RbH<sub>2</sub>I [No. 59] was studied in r2SCAN+D3(BJ), where its calculated smallest direct gap equals 5.029 eV.
Pb5Se3Te2 [Immm] (at 4 GPa) was studied in TASK, where its calculated smallest direct gap equals 1.098 eV.
HfPb<sub>2</sub>GeO<sub>8</sub> [No. 35] (on the lattice of HfSn2GeO8) was studied in HSE06 hybrid DFT, where its calculated smallest direct gap equals 2.568 eV.
Within HSE06 hybrid DFT, MgAl<sub>4</sub>As<sub>4</sub>Se [No. 160] is found to have a calculated smallest direct gap of 2.492 eV.
SrGeSeO6 [P312] (on the lattice of SrGeTeO6) was studied in rMGGAC, where its calculated smallest direct gap equals 3.311 eV.
MgLa2GeO6 [R-3] (at 10 GPa) was studied in HSE06 hybrid DFT, where its calculated smallest direct gap equals 6.155 eV.
beta-GaS [No. 194] (+3% uniaxial strain along [11-20]) was studied in MS-B86bl, where its calculated smallest direct gap equals 1.840 eV. Experiment gives unstrained GaS (P63/mmc) a smallest direct gap of 2.79 eV (powder, diffuse reflectance).
Within HSE06 hybrid DFT, MgCu<sub>2</sub>SiS<sub>4</sub> [No. 121] (+2.25% biaxial strain in the (001) plane) is found to have a calculated smallest direct gap of 2.857 eV. Experimentally, unstrained MgCu2SiS4 (orthorhombic, Pmn21) has a band gap of 3.2 eV.
Within HSE06+D3, CuAlTe<sub>2</sub> [No. 6] (remark: doubtful) is found to have a calculated smallest direct gap of 1.462 eV. As measured, CuAlTe2 (I-42d) has a band gap of 2.06 eV (approximate).
Within DFT-LDA, LiNbO3-type ZnTiO<sub>3</sub> is found to have a calculated smallest direct gap of 2.792 eV. In experiments on ZnTiO3 (R-3), the band gap is 3.1 eV.
Within DFT-LDA, AgTlTe [P4/nmm] is found to have a calculated smallest direct gap of 0.801 eV.
WSTe [No. 160] (at 3 GPa) was studied in HLE16, where its calculated smallest direct gap equals 1.447 eV.
Sn<sub>2</sub>SiS<sub>3</sub>Se<sub>3</sub> [No. 156] (on the lattice of Sn2GeS3Se3) was studied in DD-r2SCANH, where its calculated smallest direct gap equals 2.008 eV.
Within rVV10, spinel CdGa<sub>2</sub>O<sub>4</sub> [No. 227] is found to have a calculated smallest direct gap of 1.438 eV. In the lab, it shows a band gap of 3.5 eV (powder, diffuse reflectance).
Within HISS, Mg<sub>4</sub>ZnS<sub>2</sub>Se<sub>3</sub> [No. 44] (-1.5% biaxial strain in the (001) plane) is found to have a calculated smallest direct gap of 4.077 eV.
Within GGA-PBEsol, InAl4P5 [Imm2] is found to have a calculated smallest direct gap of 1.306 eV.
Within GGA-PBEsol, RbKAgRhH<sub>6</sub> [No. 156] is found to have a calculated smallest direct gap of 2.121 eV.
Hf2TiSnC4 [P3m1] was studied in WC, where its calculated smallest direct gap equals 0.990 eV.
CdHgTe2 [R3m] was studied in HISS, where its calculated smallest direct gap equals 0.867 eV.
CdSiP<sub>2</sub> [No. 122] (at 1 GPa) was studied in r2SCAN meta-GGA, where its calculated smallest direct gap equals 1.584 eV. In the lab, CdSiP2 (chalcopyrite, I-42d) at ambient pressure shows a smallest direct gap of 2.71 eV (90 K, thermoreflectance).
Within HSE06 hybrid DFT, RbLiNa<sub>2</sub>SeS [No. 44] is found to have a calculated smallest direct gap of 2.729 eV and a hole mass (harmonic mean over directions) of 0.880 m_e.
Within BLYP, monoclinic HfO<sub>2</sub> (+3.38% shear strain between [001] and [010]) is found to have a calculated smallest direct gap of 4.275 eV. When unstrained HfO2 (monoclinic, P21/c) is measured, the smallest direct gap is 5.61 eV (powder, 300 K, diffuse reflectance).
Within r2SCAN meta-GGA, HfAuGa [No. 216] is found to have a calculated smallest direct gap of 1.168 eV.
ordered MgSe<sub>0.75</sub>Te<sub>0.25</sub> [No. 160] was studied in WC, where its calculated smallest direct gap equals 1.441 eV.